How well do first-principles methods describe monoclinic PbSeO4?

Band gap
- calculated, HSE: 5.01 eV
- calculated, r2SCAN+rVV10: 4.02 eV
- calculated, rev-vdW-DF2: 3.52 eV
- calculated, mBEEF: 4.09 eV
- calculated, HISS+SOC: 5.51 eV
- calculated, r²SCAN: 4.07 eV
- calculated, DD-r2SCANH with spin-orbit coupling: 6.04 eV
- calculated, GGA-PBEsol: 3.32 eV
- lab: 4.3 eV (powder, diffuse reflectance)

Volume
- calculated, r2SCAN+rVV10: 14.75 Å³/atom
- calculated, r²SCAN: 15.09 Å³/atom
- calculated, HSE: 15.42 Å³/atom
- calculated, MACE-MPA-0 (machine-learned potential): 16.06 Å³/atom
- calculated, GGA-PBEsol: 14.97 Å³/atom
- lab: 14.95 Å³/atom (diffraction)

Formation energy
- calculated, HSE: -0.931 eV/atom
- calculated, r2SCAN+rVV10: -1.089 eV/atom
- calculated, r²SCAN: -1.043 eV/atom
- lab: -148 kcal/mol, or -1.07 eV/atom (formation enthalpy, single crystal, 298 K)
- lab: -609.2 kJ/mol, or -1.052 eV/atom (formation enthalpy, 298 K)